| crystal | space group | case | functional | remark | result | experiment |
|---|---|---|---|---|---|---|
| C15 ZrMo2 | Fd-3m | - | GGA-PBEsol | - | E_form -0.1 eV atom⁻¹ | formation enthalpy -17.4 kJ/mol (powder, high-temperature direct synthesis calorimetry) |
| Li2In2SiS6 | Cc | - | revPBE+D3 | - | lattice constant a 11.933 Å; b-axis lattice constant 6.805 Å; cell parameter along the c axis 11.957 Å; β 110.75 degrees | a = 12.074, b = 7.022, c = 12.08 Å (single crystal, 296 K, single-crystal diffraction, on the paper's own axes) |
| SnIrZr | P6̄2c, #190 | - | PET-OMat (a learned potential that was trained on PBE), at its own relaxed structure and not DFT's | - | E_form -0.8 eV atom⁻¹ | - |
| CuLa₃GeSe₇ | P6₃, #173 | based on the r²SCAN-rVV10 crystal structure | HSE06 | - | computed band-gap energy 2.1 eV | band gap 2.0 eV (hexagonal, approximate value) |
| Cs4Ge(P2Se6)2 | Pca21 | - | BLYP | it relaxed far from the starting structure | V/N 42 Å³ per atom | volume 32.01 Å³/atom (293 K, diffraction) |
| CaF2 | Fm-3m | - | revPBE | - | elastic stiffness coefficient c33 142 GPa; elastic stiffness coefficient c44 24.1 GPa; elastic stiffness coefficient c66 24.1 GPa | C44 33.4 GPa (fluorite, single crystal), C66 33.8 GPa (fluorite, single crystal) |
| α-strontium phosphate | R3̄m, #166 | - | AM05 | - | lattice constant a 5.395 Å; cell parameter along the c axis 19.805 Å | a = 5.378, c = 19.754 Å (diffraction) |
| NaYbS2 | R-3m | - | BEEF-vdW | - | computed band-gap energy 0.0 eV | band gap 2.7 eV (optical absorption) |
| jeppeite (potassium hexatitanate) | - | - | vdW-DF3-opt2 | - | lattice constant a 15.580 Å; b-axis lattice constant 3.791 Å; cell parameter along the c axis 9.145 Å; β 99.65 degrees | - |
| siderite (iron carbonate) | - | - | BEEF-vdW | in its own antiferromagnetic order | magnetization M 0.0 μ_B/atom | - |
| neodymium hexaboride | Pm3̄m, #221 | - | LDA | - | isotropic modulus of rigidity 118 GPa; polycrystalline elastic modulus E 294 GPa; Poisson coefficient ν in the isotropic approximation 0.242; elastic stiffness coefficient c11 500 GPa; elastic stiffness coefficient c12 35.0 GPa; elastic stiffness coefficient c13 35.0 GPa | C11 469 GPa (single crystal, 200 K, ultrasonic), C12 73 GPa (single crystal, 200 K, ultrasonic) |
| lithium tetraborate | I4₁cd, #110 | - | r2SCAN+D3 | of the electrons alone, at long wavelengths | real part of the refractive index 1.60; optical birefringence 0.0541 | refractive index 1.554 (at 589 nm, least principal value), size of the birefringence 0.055 (at 1014 nm) |
| rubidium hexafluorozirconate | P3̄m1, #164 | - | r2SCAN, harmonic | - | NAC-corrected ω_max at Γ 582 cm⁻¹ | - |
| Al₄BaSe₇ | Pc, #7 | - | r²SCAN | - | E_form -1.3 eV atom⁻¹ | - |
| 3C-silver | - | - | r2SCAN+D4 | - | elastic stiffness coefficient c33 132 GPa; elastic stiffness coefficient c44 48.5 GPa; elastic stiffness coefficient c66 48.5 GPa | C44 45.4 GPa (fcc, single crystal, 298 K, adiabatic) |
| Mn3Sn | P63/mmc | - | GGA-PBEsol | - | isotropic modulus of rigidity 65.3 GPa; polycrystalline elastic modulus E 173 GPa; Poisson coefficient ν in the isotropic approximation 0.327; elastic stiffness coefficient c11 293 GPa; elastic stiffness coefficient c12 120 GPa; elastic stiffness coefficient c13 89.8 GPa | C13 18.1 GPa (hexagonal kagome, antiferromagnetic, single crystal, 300 K, resonant ultrasound spectroscopy) |
| rubidium iron molybdate | P3̄m1, #164 | - | PBEsol, harmonic, on the crystal relaxed again in that | - | NAC-corrected ω_max at Γ 951 cm⁻¹ | - |
| aluminum bromide | P2₁/c, #14 | - | B3LYP | it relaxed far from the starting structure | lattice constant a 10.262 Å; b-axis lattice constant 11.713 Å; cell parameter along the c axis 15.910 Å; β 93.41 degrees | - |
| Ba2ZnWO6 | Fm-3m | - | LDA | - | high-frequency relative permittivity 5.02 | - |
| Gd3Ga5O12 | Ia-3d | - | optB88-vdW | - | E_form -2.7 eV atom⁻¹ | - |
| Tl₃AsS₄ fangite | - | - | r2SCANh | - | V/N 29 Å³ per atom | volume 27.39 Å³/atom (diffraction) |
| C15 NbCo2 | Fd-3m | - | HSE06 | - | E_form 0.0 eV atom⁻¹ | formation enthalpy -13.7 kcal/mol (298 K) |
| Li2WO4 | R-3 | - | vdW-DF3-opt2 | - | V/N 14 Å³ per atom | volume 13.61 Å³/atom (diffraction) |
| pyrite-type osmium diselenide | - | - | revTPSS | - | V/N 18 Å³ per atom | volume 17.52 Å³/atom (diffraction) |